Simulation summary

| Crystal | Space group | Method | Remark | Result | experiment |
|---|---|---|---|---|---|
| YGa | Cmcm | DFT (r2SCAN) | - | average volume per atom 24 Å3/atom | volume = 23.79 Å³/atom (diffraction) |
| Ga2TeSSe | Cc, no. 9 | DFT (r2SCAN) | without LO-TO splitting | highest phonon wavenumber at q = 0 (without LO–TO splitting) 353 cm⁻¹ | - |
| AgPF4 | P4/mmm | DFT (r2SCAN) | without LO-TO splitting | highest phonon wavenumber at q = 0 (without LO–TO splitting) 420 cm⁻¹ | - |
| MgSeO4 | I-4, no. 82 | DD-PBE0 | - | calculated smallest valence-to-conduction band gap at the same k-point 9.481 eV | - |